Task: estimate the r2SCAN result for Al$_{2}$GaP$_{3}$ (space group P3m1).
Answer: stiffness matrix element C33 181.6 GPa, stiffness matrix element C44 47.92 GPa, Poisson's ratio ν$_{H}$ in the Hill approximation 0.250, Vickers hardness (empirical model) 8.152 GPa, v$_{L}$ (polycrystal) 7.427 km s⁻¹ and aggregate shear-wave velocity V$_{S}$ 4.286 km s⁻¹

Q: What does PBEsol give for MgPb$_{3}$Se$_{4}$ (space group I4/mmm)?
A: The stiffness matrix element C33 is 138.0 GPa, the stiffness matrix element C44 is 18.48 GPa, the median optical transition energy is 2.569 eV, the Poisson's ratio ν$_{H}$ in the Hill approximation is 0.271, the v$_{L}$ (polycrystal) is 3.567 km s⁻¹ and the aggregate shear-wave velocity V$_{S}$ is 2.000 km s⁻¹.

Task: estimate the PBEsol result for Sr2NiAu (space group P63/mmc).
Answer: stiffness matrix element C33 30.37 GPa, stiffness matrix element C44 5.70 GPa, Poisson's ratio ν$_{H}$ in the Hill approximation 0.334, v$_{L}$ (polycrystal) 2.705 km s⁻¹, aggregate shear-wave velocity V$_{S}$ 1.351 km s⁻¹ and Debye temperature (elastic) 143.2 K

Q: What does r2SCAN give for NiCd$_{6}$ (space group R$\bar{3}$)?
A: The stiffness matrix element C33 is 83.43 GPa, the stiffness matrix element C44 is 7.79 GPa, the Poisson's ratio ν$_{H}$ in the Hill approximation is 0.455, the v$_{L}$ (polycrystal) is 2.997 km s⁻¹, the aggregate shear-wave velocity V$_{S}$ is 0.861 km s⁻¹ and the Debye temperature (elastic) is 109.4 K.

Q: What does r2SCAN give for In$_{4}$NAs$_{3}$ (space group P3m1) (fixed In$_{4}$NP$_{3}$ cell)?
A: The stiffness matrix element C33 is 163.9 GPa, the stiffness matrix element C44 is 19.12 GPa, the Poisson's ratio ν$_{H}$ in the Hill approximation is 0.385, the v$_{L}$ (polycrystal) is 4.457 km s⁻¹, the aggregate shear-wave velocity V$_{S}$ is 1.930 km s⁻¹ and the Debye temperature (elastic) is 228.0 K.

Q: What does PBEsol give for TaGeSe$_{2}$ (space group P6$_{3}$/mmc)?
A: The stiffness matrix element C33 is 193.8 GPa, the stiffness matrix element C44 is 11.52 GPa, the Poisson's ratio ν$_{H}$ in the Hill approximation is 0.310, the v$_{L}$ (polycrystal) is 3.793 km s⁻¹, the aggregate shear-wave velocity V$_{S}$ is 1.990 km s⁻¹ and the Debye temperature (elastic) is 238.9 K.

Task: estimate the LDA result for BaS (space group P63/mmc).
Answer: stiffness matrix element C33 110.4 GPa, stiffness matrix element C44 30.91 GPa, Poisson's ratio ν$_{H}$ in the Hill approximation 0.285, v$_{L}$ (polycrystal) 4.240 km s⁻¹, aggregate shear-wave velocity V$_{S}$ 2.327 km s⁻¹ and Debye temperature (elastic) 246.8 K

Q: What does HSE06 give for Al$_{4}$AuCuSc$_{6}$ (space group I4/mmm)?
A: The stiffness matrix element C33 is 114.5 GPa, the stiffness matrix element C44 is 80.64 GPa, the Poisson's ratio ν$_{H}$ in the Hill approximation is 0.261, the v$_{L}$ (polycrystal) is 5.748 km s⁻¹, the aggregate shear-wave velocity V$_{S}$ is 3.270 km s⁻¹ and the Debye temperature (elastic) is 405.3 K.

Q: What does r2SCAN+D3(BJ) give for CO$_{2}$ (space group P4$_{2}$/mnm)?
A: The stiffness matrix element C33 is 18.15 GPa, the stiffness matrix element C44 is 9.87 GPa and the Poisson's ratio ν$_{H}$ in the Hill approximation is 0.287.
Experiment gives CO2 (Pa-3) a Poisson's ratio of 0.26 (80 K).

Q: What does PBEsol give for RhCo$_{4}$Ti$_{3}$ (space group R$\bar{3}$m)?
A: The stiffness matrix element C33 is 331.5 GPa, the stiffness matrix element C44 is 55.50 GPa, the Poisson's ratio ν$_{H}$ in the Hill approximation is 0.372, the v$_{L}$ (polycrystal) is 5.995 km s⁻¹, the aggregate shear-wave velocity V$_{S}$ is 2.705 km s⁻¹ and the Debye temperature (elastic) is 393.7 K.

Task: estimate the PBEsol result for Sc4RuAg3 (space group P4/mmm).
Answer: stiffness matrix element C33 124.0 GPa, stiffness matrix element C44 48.34 GPa, Poisson's ratio ν$_{H}$ in the Hill approximation 0.331, v$_{L}$ (polycrystal) 4.780 km s⁻¹, aggregate shear-wave velocity V$_{S}$ 2.403 km s⁻¹ and Debye temperature (elastic) 303.6 K

Task: estimate the PBEsol result for GaAgTi (space group P6$_{3}$/mmc).
Answer: stiffness matrix element C33 177.5 GPa, stiffness matrix element C44 49.20 GPa, Poisson's ratio ν$_{H}$ in the Hill approximation 0.303, v$_{L}$ (polycrystal) 5.085 km s⁻¹, aggregate shear-wave velocity V$_{S}$ 2.702 km s⁻¹ and Debye temperature (elastic) 357.4 K

Q: What does PBEsol give for ScTlF$_{6}$ (space group R$\bar{3}$)?
A: The stiffness matrix element C33 is 44.67 GPa, the stiffness matrix element C44 is 26.25 GPa, the Poisson's ratio ν$_{H}$ in the Hill approximation is -0.001, the v$_{L}$ (polycrystal) is 2.660 km s⁻¹, the aggregate shear-wave velocity V$_{S}$ is 1.881 km s⁻¹ and the Debye temperature (elastic) is 239.2 K.

Q: What does SG4 give for YLuLa2O6 (space group P-3m1)?
A: The stiffness matrix element C33 is 147.8 GPa, the stiffness matrix element C44 is 30.04 GPa, the median optical transition energy is 7.793 eV, the Poisson's ratio ν$_{H}$ in the Hill approximation is 0.367, the v$_{L}$ (polycrystal) is 4.824 km s⁻¹ and the aggregate shear-wave velocity V$_{S}$ is 2.210 km s⁻¹.

Task: estimate the PBEsol result for Sn$_{2}$Cd$_{2}$MgS$_{5}$ (space group R$\bar{3}$m) (fixed MgCd$_{2}$Sn$_{2}$Se$_{5}$ cell).
Answer: stiffness matrix element C33 77.80 GPa, stiffness matrix element C44 7.08 GPa, Poisson's ratio ν$_{H}$ in the Hill approximation 0.390, v$_{L}$ (polycrystal) 3.440 km s⁻¹, aggregate shear-wave velocity V$_{S}$ 1.459 km s⁻¹ and Debye temperature (elastic) 171.3 K

Task: estimate the PBEsol result for NaZnAsO4 (space group I-4).
Answer: stiffness matrix element C33 28.05 GPa, stiffness matrix element C44 27.35 GPa, Poisson's ratio ν$_{H}$ in the Hill approximation 0.296, v$_{L}$ (polycrystal) 3.820 km s⁻¹, aggregate shear-wave velocity V$_{S}$ 2.057 km s⁻¹ and Debye temperature (elastic) 280.6 K

Q: What does PBEsol give for NiPtGa$_{2}$N (space group P4/mmm) (at p = 10 GPa)?
A: The stiffness matrix element C33 is 443.7 GPa, the stiffness matrix element C44 is 9.94 GPa and the Poisson's ratio ν$_{H}$ in the Hill approximation is 0.431.

Task: estimate the PBEsol result for Ba$_{4}$Ge (space group I4/m).
Answer: stiffness matrix element C33 41.91 GPa, stiffness matrix element C44 9.82 GPa and Poisson's ratio ν$_{H}$ in the Hill approximation 0.252

Task: estimate the PBEsol result for Ti5Fe4Ni (space group P4/mmm).
Answer: stiffness matrix element C33 276.5 GPa, stiffness matrix element C44 71.09 GPa, Poisson's ratio ν$_{H}$ in the Hill approximation 0.330, v$_{L}$ (polycrystal) 6.650 km s⁻¹, aggregate shear-wave velocity V$_{S}$ 3.348 km s⁻¹ and Debye temperature (elastic) 481.1 K

Task: estimate the r2SCAN result for Lu$_{2}$S$_{2}$Te (space group P$\bar{3}$m1).
Answer: stiffness matrix element C33 104.2 GPa, stiffness matrix element C44 41.91 GPa, Poisson's ratio ν$_{H}$ in the Hill approximation 0.334, v$_{L}$ (polycrystal) 3.831 km s⁻¹, aggregate shear-wave velocity V$_{S}$ 1.914 km s⁻¹ and Debye temperature (elastic) 218.2 K

Task: estimate the HSE06 result for Ti2Au2AlTl (space group P-4m2).
Answer: stiffness matrix element C33 170.2 GPa, stiffness matrix element C44 61.47 GPa, Poisson's ratio ν$_{H}$ in the Hill approximation 0.323, v$_{L}$ (polycrystal) 4.348 km s⁻¹, aggregate shear-wave velocity V$_{S}$ 2.221 km s⁻¹ and Debye temperature (elastic) 273.9 K

Task: estimate the PBEsol result for BaRbAs (space group P$\bar{6}$2m) (fixed KBaAs cell).
Answer: stiffness matrix element C33 53.57 GPa, stiffness matrix element C44 12.17 GPa, Poisson's ratio ν$_{H}$ in the Hill approximation 0.342, v$_{L}$ (polycrystal) 3.118 km s⁻¹, aggregate shear-wave velocity V$_{S}$ 1.528 km s⁻¹ and Debye temperature (elastic) 157.9 K

Q: What does r2SCAN give for Zr (space group Fm$\bar{3}$m)?
A: The stiffness matrix element C33 is 116.1 GPa, the stiffness matrix element C44 is 50.58 GPa, the Poisson's ratio ν$_{H}$ in the Hill approximation is 0.326, the v$_{L}$ (polycrystal) is 4.590 km s⁻¹, the aggregate shear-wave velocity V$_{S}$ is 2.333 km s⁻¹ and the Debye temperature (elastic) is 272.5 K.
In experiments on Zr (P63/mmc), the Poisson's ratio is 0.33 (298 K, crystal bar), the longitudinal speed of sound is 4.65 km/s (polycrystal, 293 K), the transverse speed of sound is 2.25 km/s (polycrystal, 293 K) and the Debye temperature is 280 K (calorimetric, Debye specific-heat fit).

Q: What does PBEsol give for Ga$_{6}$N$_{2}$P$_{3}$As (space group P3m1)?
A: The stiffness matrix element C33 is 212.4 GPa, the stiffness matrix element C44 is 44.25 GPa, the Poisson's ratio ν$_{H}$ in the Hill approximation is 0.280, the Vickers hardness (empirical model) is 7.394 GPa, the v$_{L}$ (polycrystal) is 5.737 km s⁻¹ and the aggregate shear-wave velocity V$_{S}$ is 3.172 km s⁻¹.

Task: estimate the HSE06 result for HgCd$_{2}$MgSe$_{4}$ (space group P3m1).
Answer: stiffness matrix element C33 81.15 GPa, stiffness matrix element C44 14.16 GPa, Poisson's ratio ν$_{H}$ in the Hill approximation 0.353, v$_{L}$ (polycrystal) 3.587 km s⁻¹, aggregate shear-wave velocity V$_{S}$ 1.708 km s⁻¹ and Debye temperature (elastic) 187.3 K

Task: estimate the r2SCAN+rVV10 result for ZrHf$_{4}$S$_{8}$Te$_{2}$ (space group P3m1).
Answer: stiffness matrix element C33 35.88 GPa, stiffness matrix element C44 9.83 GPa and Poisson's ratio ν$_{H}$ in the Hill approximation 0.223

Q: What does PBEsol give for Ni$_{2}$NbSi$_{2}$ (space group I4/mmm)?
A: The stiffness matrix element C33 is 334.9 GPa, the stiffness matrix element C44 is 91.58 GPa, the Poisson's ratio ν$_{H}$ in the Hill approximation is 0.316, the v$_{L}$ (polycrystal) is 6.833 km s⁻¹, the aggregate shear-wave velocity V$_{S}$ is 3.545 km s⁻¹ and the Debye temperature (elastic) is 506.9 K.

Task: estimate the LDA result for NaRb$_{2}$P (space group P6$_{3}$/mmc).
Answer: stiffness matrix element C33 27.03 GPa, stiffness matrix element C44 11.22 GPa, Poisson's ratio ν$_{H}$ in the Hill approximation 0.256, v$_{L}$ (polycrystal) 3.358 km s⁻¹, aggregate shear-wave velocity V$_{S}$ 1.924 km s⁻¹ and Debye temperature (elastic) 202.6 K

Task: estimate the r2SCAN result for Al$_{4}$Ni$_{2}$PtIr (space group I4mm).
Answer: stiffness matrix element C33 223.5 GPa, stiffness matrix element C44 120.3 GPa, Poisson's ratio ν$_{H}$ in the Hill approximation 0.352, v$_{L}$ (polycrystal) 5.381 km s⁻¹, aggregate shear-wave velocity V$_{S}$ 2.573 km s⁻¹ and Debye temperature (elastic) 366.5 K

Task: estimate the PBEsol result for Mg3IrAu2 (space group P4/mmm).
Answer: stiffness matrix element C33 123.5 GPa, stiffness matrix element C44 68.11 GPa, Poisson's ratio ν$_{H}$ in the Hill approximation 0.317, v$_{L}$ (polycrystal) 3.915 km s⁻¹, aggregate shear-wave velocity V$_{S}$ 2.027 km s⁻¹ and Debye temperature (elastic) 266.3 K

Q: What does PBEsol give for CsRbPtC2 (space group P3m1)?
A: The stiffness matrix element C33 is 307.0 GPa, the stiffness matrix element C44 is 4.78 GPa and the Poisson's ratio ν$_{H}$ in the Hill approximation is 0.316.

Task: estimate the PBEsol result for Ti$_{2}$SiWC$_{4}$ (space group P3m1).
Answer: stiffness matrix element C33 347.0 GPa, stiffness matrix element C44 34.79 GPa, Poisson's ratio ν$_{H}$ in the Hill approximation 0.362, v$_{L}$ (polycrystal) 6.809 km s⁻¹, aggregate shear-wave velocity V$_{S}$ 3.164 km s⁻¹ and Debye temperature (elastic) 461.4 K